formula & space group & method & remark & energy of formation [eV/atom] & lab value \\
\hline
O4TaY & P4/nbm & LAK & doubtful: it includes the strain energy of another functional's geometry & -3.64 & O4TaY (M' monoclinic, P2/c): formation enthalpy = -2067 kJ/mol (powder, 298 K, oxide melt solution calorimetry with literature oxide enthalpies) \\
LiLuSTe & P3m1 & WC & - & -1.55 & - \\
HgMg3S2Se2 & Pmm2 & mBEEF & - & -1.18 & - \\
CuNiP2Y & I-4m2 & PET-OMat-S (machine-learned potential) & - & -0.83 & - \\
NiRhSc2 & P4/mmm & MS-PBEl & - & -0.74 & - \\
Au5Pt & Cmmm & BLYP & doubtful: it includes the strain energy of another functional's geometry & 0.09 & - \\
Al3N2Sb & P3m1 & TPSS & - & -0.79 & - \\
AuIn2Rh & P4/mmm & r²SCAN & - & -0.26 & - \\
Pb6STe6Zn & R3m & PBEsol & - & -0.34 & - \\
GePb2S2Se & I4/mmm & PBEsol & - & -0.42 & - \\
Mg2ZrS2O2 & Cm & PBEsol & - & -2.14 & - \\
Ag2SSe3SiZn & Cm & PET-OMat-S (machine-learned potential) & - & -0.39 & - \\
BeCdGe2P4 & I-4 & r²SCAN & - & -0.21 & - \\
BaCs2SSe3Zn2 & Cm & rev-vdW-DF2 & doubtful: it includes the strain energy of another functional's geometry & -1.22 & - \\
HfSSe & P3m1 & r2SCAN+D3(BJ) & - & -1.50 & - \\
RhRuAl2 & Fm-3m & RPA@r2SCAN & - & -0.93 & - \\